Computed values

* cobalt tungsten silicide (Co<sub>5</sub>WSi<sub>4</sub>) [P4/mmm]: r2SCAN meta-GGA (remark: doubtful) volume 10.9 Å³/atom
* Cs<sub>2</sub>Rb<sub>2</sub>K<sub>4</sub>Pd<sub>3</sub>PtTe<sub>8</sub> [P1]: DFT (PBEsol) volume 33.9 Å³/atom
* cesium copper sulfide (CsCuS) [Cmcm]: r2SCAN meta-GGA volume 33.8 Å³/atom
* yttrium tin sulfide (Y<sub>5</sub>SnS<sub>4</sub>) [I4/m]: MACE-MPA-0 (machine-learned potential) volume 23.0 Å³/atom
* cesium potassium actinium chloride (CsK<sub>3</sub>Ac<sub>4</sub>Cl<sub>16</sub>) [R-3m]: HSE06 hybrid DFT volume 32.5 Å³/atom
* lanthanum lutetium niobium oxide (LaLu<sub>2</sub>NbO<sub>7</sub>) [Cmcm]: DFT (PBEsol) volume 13.0 Å³/atom
* Ti2VSi2Ge [Cmmm]: r2SCAN+rVV10 volume 14.2 Å³/atom
* intermetallic Pt<sub>2</sub>CoCu<sub>4</sub> [C2/m]: PET-OMat-S (machine-learned potential) volume 13.0 Å³/atom
* ytterbium nickel silicide (YbNi<sub>2</sub>Si<sub>2</sub>) [Fmmm]: MACE-MPA-0 (machine-learned potential) volume 15.2 Å³/atom
* Sn<sub>3</sub>TeO<sub>4</sub>Br<sub>2</sub> [Amm2]: MACE-MPA-0 (machine-learned potential) (remark: doubtful: it relaxed to a cell whose proportions differ from the given one's by over 8%) volume 21.3 Å³/atom
* V5Cu [Cmmm]: MACE-MPA-0 (machine-learned potential) volume 13.0 Å³/atom
* Mg2Sc2Ag3 [R-3m]: r2SCAN+SOC volume 20.5 Å³/atom
* calcium manganese oxide (Ca<sub>2</sub>Mn<sub>3</sub>O<sub>8</sub>) [C2/m]: DFT (PBEsol) (remark: not the ground state) volume 11.3 Å³/atom [expt.: volume 11.53 Å³/atom (diffraction)]
* intermetallic La<sub>4</sub>Pd<sub>4</sub>Zn<sub>3</sub>Sn [Pm]: r2SCAN meta-GGA volume 22.2 Å³/atom
* In<sub>2</sub>Ga<sub>3</sub>As<sub>4</sub>Bi [F222]: PET-OMat-S (machine-learned potential) volume 28.0 Å³/atom
* intermetallic Ir<sub>4</sub>CuPd<sub>3</sub> [C222]: PET-OMat-S (machine-learned potential) volume 14.4 Å³/atom